Simulation summary

1. CaMg2Bi2 intermetallic (space group P-3m1, #164), on the r2SCAN+rVV10 structure: G0W0@PBE calculated E_g (direct) 1.17 eV
2. NaCaB5O6(OH)6·5H2O (space group P-1): optB88-vdW calculated E_g (direct) 5.25 eV
3. BeAl6O10 (beryllium hexaaluminate) (space group P21/c, #14): PBE0 calculated E_g (direct) 8.22 eV
4. corundum-type chromia, on the r2SCAN+U structure: TASK calculated E_g (direct) 2.24 eV [lab value: Cr2O3 (corundum, R-3c): smallest direct gap = 3.2 eV (film, 300 K, UV-Vis-IR absorption)]
5. LiV3O8 (lithium trivanadate) (space group P21/m, #11): BLYP calculated E_g (direct) 1.82 eV
6. tetragonal sodium thiophosphate (space group P-421c, #114): RPBE calculated E_g (direct) 2.44 eV [lab value: band gap = 4.05 eV (powder, UV-vis diffuse reflectance)]
7. Na2B8O13 (disodium octaborate) (space group P21/c, #14): BLYP calculated E_g (direct) 5.34 eV
8. Li3N (space group P6/mmm): rVV10 calculated E_g (direct) 1.31 eV
9. InI (indium(I) iodide) (space group Cmcm, #63): HSE06 calculated E_g (direct) 1.86 eV
10. orthorhombic ZnSiN2 (space group Pna21): HSE06 calculated E_g (direct) 5.16 eV
11. calcite-type GaBO3 (space group R-3c): HSE06 calculated E_g (direct) 6.20 eV
12. CuN3 (copper(I) azide) (space group I41/a, #88): r2SCANh calculated E_g (direct) 2.33 eV [lab value: band gap = 4.17 eV]